We ran PBE on Ba2ScSbO6 in Fm-3m and found that its atomic volume is 14.2 Å^3/atom. We ran r2SCAN on Pt6Si in P4/mmm and found that its atomic volume is 15.4 Å^3/atom. We ran PBEsol on BaIn2O4 in Fd-3m and found that its atomic volume is 15.9 Å^3/atom. Experimentally, BaIn2O4 (P21/c) has a volume of 14.68 Å³/atom (diffraction). When K3BaMgSn in P3m1 is calculated with r2SCAN, the atomic volume is 58.4 Å^3/atom. We ran r2SCAN on SrIBrF in C2/m and found that its atomic volume is 28.9 Å^3/atom. When In2TeSe2 in I41md is calculated with r2SCAN+rVV10, the atomic volume is 33.9 Å^3/atom. When hexagonal germanium monoselenide is calculated with r2SCAN+rVV10, the atomic volume is 23.7 Å^3/atom. In the lab, GeSe (Pnma) shows a volume of 22.57 Å³/atom (diffraction). When ilmenite-type zinc metasilicate in R-3 is calculated with HSE06, the atomic volume is 9.0 Å^3/atom. Measurements on ZnSiO3 (C2/c) find a volume of 11.05 Å³/atom (diffraction).